DFT results

compound, space group, system, measured, theory, remark, result
HgPbBaO2Cl2, No. 8, -, -, HSE06, doubtful, hole mass (harmonic mean over directions) 2.179 m_e
PdCuMg4Ge2, No. 187, -, -, PBEsol, -, formation energy -0.25 eV/atom
ordered Mg0.5Cd0.5Se, No. 38, on the lattice of MgCdTe2, -, r2SCAN, -, mean electron effective mass 0.21 m_e
Ga2Ti5ZrO2, No. 38, on the lattice of Hf5ZrGa2O2, -, PBEsol+DMFT, -, largest lasting moment of a d shell in the paramagnet 0.221 μB; largest instantaneous moment of a d shell 1.645 μB; mass enhancement of the quasiparticles 1.298
inverse spinel TiMg2O4, No. 74, +3% biaxial strain in the (010) plane, -, PBEsol, -, longest distance from Mg to its first shell of neighbours 2.168 Å; strain normal to the (010) plane -1.533 %
ordered Ga0.2Al0.8P, No. 119, -, -, PBEsol, -, elastic constant C13 65.20 GPa; elastic constant C33 129.0 GPa; elastic constant C44 60.92 GPa; Poisson's ratio (Hill average) 0.270; Vickers hardness (empirical estimate) 7.109 GPa; longitudinal speed of sound in a polycrystal 7.427 km/s
ZnPb3S4, No. 166, -, -, PBEsol, -, formation energy -0.51 eV/atom
ZrPtS3Se, Cm, -, -, rev-vdW-DF2, -, mean electron effective mass 0.57 m_e
PbZrO3, R-3, +1% uniaxial strain along [0001], -, PBEsol, doubtful: it relaxed to a cell whose proportions differ from the given one's by over 8%, mean electron effective mass 0.96 m_e
ZnGeO3, R32, -, -, SevenNet-l3i5 (machine-learned potential), -, bulk modulus 180 GPa
YNiSe3, Pnma, -, -, r2SCAN, -, density of states within about 0.4 eV of the Fermi level 0.354 states/eV per atom
W2FePt9, P4/mmm, -, -, HSE12, -, density of states within about 0.4 eV of the Fermi level 0.449 states/eV per atom; spin polarisation near the Fermi level -78.00 %; largest spin moment on one atom 3.804 μB
AgBaPO4, No. 113, -, -, SevenNet-0 (machine-learned potential), -, volume 19.8 Å³/atom
SbSe2, No. 12, +2% biaxial strain in the (001) plane, -, r²SCAN+D3(BJ), -, volume 27.9 Å³/atom
YCa2S3, No. 164, -, -, LDA, without LO-TO splitting, highest zone-center phonon frequency 322 cm-1
Al4Ir3Co2, No. 47, spins parallel, -, LDA, -, largest spin moment on one atom 1.537 μB
beta-PbCsBr3, -, -3% uniaxial strain along [001], -, r²SCAN+D3(BJ), doubtful: the result may have an error that comes from the set-up or the analysis, mean electron effective mass 0.26 m_e
SnPbO3, No. 140, +1.5% biaxial strain in the (001) plane, "unstrained SnPbO3 (Fd-3m): band gap 2.8 eV (powder, UV-vis diffuse reflectance)", rMS-RPBEl, -, calculated band gap 1.61 eV
InZr4SiC2, No. 187, -, -, r²SCAN-L, -, density of states within about 0.2 eV of the Fermi level 0.389 states/eV per atom
AlRbP, No. 12, -, -, GLLB-SC, -, mean electron effective mass 0.53 m_e
infinite-layer nickelate NiGdO2, -, -, -, r²SCAN+SOC, -, net magnetic moment 1.98 μB/atom
TaTlF8, No. 38, -, -, PBEsol, -, onset of strong absorption (10 per μm) 3.950 eV; reflectance at 589 nm 9.841 %; refractive index at 589 nm 1.914; extinction coefficient at 589 nm 0.022
TiAl3-type Pt3V, -, "-3% uniaxial strain along [001], other dimensions held", -, MEAM (force field), -, "energy relative to the unstrained cell 20.56 meV/atom; uniaxial stress, positive in tension -15.84 GPa"
CsRbZnFeH6, P3m1, -, -, N12-SX, -, mean electron effective mass 1.04 m_e
orthorhombic WO3, No. 60, +3.6% uniaxial strain along [001], "unstrained WO3 (P21/c): electron mass 0.9 m_e (298 K, approximate value)", PBEsol, doubtful, mean electron effective mass 0.36 m_e
Al2GaMg2, No. 10, -, -, PBEsol, -, lattice constant a 4.374 Å; lattice constant b 3.048 Å; lattice constant c 7.283 Å; density 3.084 g/cm³; mean distance to the nearest neighbour 2.775 Å; β of the conventional cell 107.1 °
ordered Sc0.25Al0.75N, No. 38, C2 order, -, TASK, -, onset of strong absorption (10 per μm) 5.208 eV; reflectance at 589 nm 12.98 %; refractive index at 589 nm 2.127; extinction coefficient at 589 nm 0.000; refractive index at 193 nm 2.427; extinction coefficient at 193 nm 0.952
ordered HgSe0.5Te0.5, No. 160, -, -, Stillinger-Weber (force field), -, shear modulus (Hill average) 16.03 GPa; Young's modulus (Hill average) 43.12 GPa; elastic constant C11 69.62 GPa; elastic constant C12 35.93 GPa; elastic constant C13 33.35 GPa; elastic constant C33 72.67 GPa
ordered SnS0.2Te0.8, No. 44, +3% biaxial strain in the (100) plane, -, N12, -, "energy relative to the unstrained cell 9.242 meV/atom; mean in-plane stress, positive in tension 1.454 GPa"
MnSn2Te4, No. 166, on the lattice of Ge2MnTe4, -, rev-vdW-DF2, -, net magnetic moment 0.48 μB/atom
Pt2Ag3, R-3m, -, -, PBEsol, -, volume 15.7 Å³/atom
Mo3S2Se4, No. 156, -, -, HSE06+D3(BJ), doubtful: it includes the strain energy of another functional's geometry, formation energy -0.82 eV/atom